{"formula": "ordered Ba2CdSb1.5P0.5", "sg": "Cm, monoclinic", "case": "fixed Ba4Zn2Sb3P cell", "xc": "DFT-HSE06", "computed band gap [eV]": 0.91}
{"formula": "FeMn2Pb", "sg": "F-43m, cubic", "xc": "DFT-PBEsol", "remark": "not the ground state", "computed band gap [eV]": 0.00}
{"formula": "quartz-type germania", "case": "ε_[1-100] = -0.8%, uniaxial", "xc": "DFT-r2SCAN", "computed band gap [eV]": 4.22, "experimental value": "unstrained GeO2 (hexagonal, quartz type, P3121): band gap = 6.6 eV"}
{"formula": "Nb3B4", "sg": "Immm", "xc": "vdW-DF", "computed band gap [eV]": 0.00, "experimental value": "band gap = 0 eV (metallic, no gap)"}
{"formula": "Al2GaN3", "sg": "P3m1, trigonal", "case": "ε_[0001] = -1%, uniaxial", "xc": "r2SCAN0", "computed band gap [eV]": 5.41, "experimental value": "Al2GaN3 (alloy, P63mc): band gap = 4.87 eV (film, optical transmittance and reflectance)"}
{"formula": "Al9Sc2Zr", "sg": "P-3m1, trigonal", "xc": "HSEsol", "computed band gap [eV]": 0.00}
{"formula": "Cr3W5", "sg": "Im-3m", "xc": "DFT-PBEsol", "computed band gap [eV]": 0.00}
{"formula": "Cl3GeH4N", "sg": "R3, rhombohedral", "case": "P = 0.5 GPa", "xc": "GW (G0W0 from HSE06)", "computed band gap [eV]": 4.44}
{"formula": "RbCl2", "sg": "I4/mmm", "xc": "GW (G0W0 from r2SCAN)", "computed band gap [eV]": 6.12}
{"formula": "BTe", "sg": "P-3m1, trigonal", "xc": "HSE06+D3", "computed band gap [eV]": 2.38}
{"formula": "AsB3N2", "sg": "R32, rhombohedral", "xc": "SCAN0", "computed band gap [eV]": 2.85}
{"formula": "Ba3Ca2Eu3Mg4", "sg": "I4/mmm, tetragonal", "xc": "HISS", "remark": "not the ground state", "computed band gap [eV]": 0.00}
{"formula": "AlAs2Ga3GeSe", "sg": "Cm, monoclinic", "xc": "DFT (LDA)", "computed band gap [eV]": 0.52}
{"formula": "AsB2Sb", "sg": "R3m, rhombohedral", "case": "ε_[1-100] = -3%, uniaxial", "xc": "DFT (LDA)", "computed band gap [eV]": 0.18}
{"formula": "CaIrLa", "sg": "I4mm, tetragonal", "xc": "rMS-RPBEl", "computed band gap [eV]": 0.00}
{"formula": "ordered AlP0.75As0.25", "sg": "Amm2, orthorhombic", "xc": "PBE0", "computed band gap [eV]": 2.73}
{"formula": "B1 cadmium sulphide", "case": "ε_[001] = +4.5%, uniaxial", "xc": "DD-RSH-CAM", "computed band gap [eV]": 1.33, "experimental value": "unstrained CdS (wurtzite, P63mc): band gap = 2.42 eV (at Γ)"}
{"formula": "Li7O6Ta", "sg": "R3, rhombohedral", "case": "-2.4% (0001) biaxial strain", "xc": "r2SCAN+rVV10+SOC", "computed band gap [eV]": 5.04}
{"formula": "Ag6F8Sr", "sg": "R-3, rhombohedral", "case": "ε_[1-100] = +1.5%, uniaxial", "xc": "RS-DDH", "computed band gap [eV]": 3.29}
{"formula": "CaPdAuAg", "sg": "I-4m2", "xc": "r2SCAN+SOC", "computed band gap [eV]": 0.00}
{"formula": "S2Se4SiSn2", "sg": "P3m1, trigonal", "case": "P = 2 GPa", "xc": "HISS", "computed band gap [eV]": 1.08}
{"formula": "BeTe2Zn", "sg": "Pmn21, orthorhombic", "xc": "DFT-HSE06", "computed band gap [eV]": 2.67}
{"formula": "SiGe3C6", "sg": "Cm", "xc": "vdW-DF-cx", "computed band gap [eV]": 0.48}
{"formula": "Ba2CaNb2O9Sr", "sg": "P-3m1, trigonal", "xc": "EV93", "computed band gap [eV]": 3.16}
{"formula": "Ba2CaNa3P2Sb", "sg": "Amm2, orthorhombic", "xc": "MGGAC", "computed band gap [eV]": 1.70}
{"formula": "rock-salt strontium selenide", "sg": "Fm-3m, cubic", "xc": "PBE0@PBE", "computed band gap [eV]": 3.76, "experimental value": "band gap = 3.81 eV (NaCl type, single crystal, 2 K, indirect, X conduction band to Gamma valence band)"}
{"formula": "AlB2LaO6", "sg": "R-3, rhombohedral", "xc": "AM05", "computed band gap [eV]": 4.67}
{"formula": "beta-silicon carbide", "xc": "DFT-HSE06", "computed band gap [eV]": 2.25, "experimental value": "band gap = 2.36 eV (3C, 298 K)"}
{"formula": "HfNb5", "sg": "Cmmm, orthorhombic", "case": "P = 7.5 GPa", "xc": "HISS", "computed band gap [eV]": 0.00}
{"formula": "ordered Mg0.25Cd0.25Zn0.5S", "sg": "Cm, monoclinic", "case": "+2.4% biaxial (001) strain at constant perpendicular cell length", "xc": "DFT-r2SCAN", "computed band gap [eV]": 2.32}
{"formula": "Ba3Nb2O9Sr", "sg": "P-3m1, trigonal", "case": "ε_[11-20] = +3%, uniaxial", "xc": "evGW0@r2SCAN", "computed band gap [eV]": 4.73}
{"formula": "zirconium diselenide", "sg": "P63mc, hexagonal", "xc": "optB88-vdW", "computed band gap [eV]": 0.43, "experimental value": "ZrSe2 (P-3m1): band gap = 1.18 eV"}